Computed values

Task: estimate the HSE06 hybrid DFT result for AlB2-type ScB2 (P6/mmm) (-1.5% uniaxial strain along [0001]).
Answer: cell volume per atom 9.9 Å3/atom
Measurements on unstrained ScB2 (P6/mmm) find a volume of 10.08 Å³/atom (diffraction).